Simulation summary

Formula  Space group  Case  Functional  Result  measured
φ-AgIn2  I4/mcm  -  LDA  density of states within about 0.2 eV of the Fermi level 0.413 states/eV per atom  -
Ru₄Au₅  I4/mmm  -  LDA  density of states within about 0.2 eV of the Fermi level 1.089 states/eV per atom  -
Ti₂IrAl₃  Cmmm  -  PBEsol  density of states within about 0.2 eV of the Fermi level 0.660 states/eV per atom  -
Zr₃Se₂Te₄  P3̄m1  -1.5% biaxial strain parallel to (0001)  HSE06+D3(BJ)  density of states within about 0.2 eV of the Fermi level 0.223 states/eV per atom; energy relative to the unstrained cell 3.852 meV/atom; mean in-plane stress, positive in tension -1.554 GPa  -
NiTe₂ (nickel ditelluride)  P6₃/mmc  -  vdW-DF3-opt2  density of states within about 0.2 eV of the Fermi level 0.554 states/eV per atom  -
hcp nickel  -  -  r²SCAN  density of states within about 0.2 eV of the Fermi level 1.521 states/eV per atom; mean Fermi velocity 2.572 10⁵ m/s; spin polarisation near the Fermi level -80.94 %; largest spin moment on one atom 0.747 μB  Ni (Fm-3m): ordered moment = 0.62 μB (for Ni, neutron scattering)
Al3P2As  Immm  -  r²SCAN  density of states within about 0.2 eV of the Fermi level 0.286 states/eV per atom  -
LiMgPdPb  F4̄3m  -  PBEsol  density of states within about 0.2 eV of the Fermi level 0.274 states/eV per atom; mean Fermi velocity 9.464 10⁵ m/s; shear modulus (Hill average) 29.39 GPa; Young's modulus (Hill average) 77.26 GPa; elastic constant C11 86.26 GPa; elastic constant C12 61.01 GPa  -
TiCl₃ (titanium trichloride)  -  two-dimensional crystal, uniaxial strain of +4% parallel to the shortest primitive vector, no Poisson relaxation  WC  density of states within about 0.2 eV of the Fermi level 0.946 states/eV per atom; spin polarisation near the Fermi level 100 %; largest spin moment on one atom 0.792 μB  -
Na₂TcFCl₅  I4mm  -  r2SCAN+SOC  density of states within about 0.2 eV of the Fermi level 0.909 states/eV per atom  -
Pt2CoNiGe2  P-4m2  -  r²SCAN  density of states within about 0.2 eV of the Fermi level 0.433 states/eV per atom  -
TiMn2S6  C2/m  -  LDA  density of states within about 0.2 eV of the Fermi level 0.382 states/eV per atom; spin polarisation near the Fermi level -23.73 %; largest spin moment on one atom 2.637 μB  -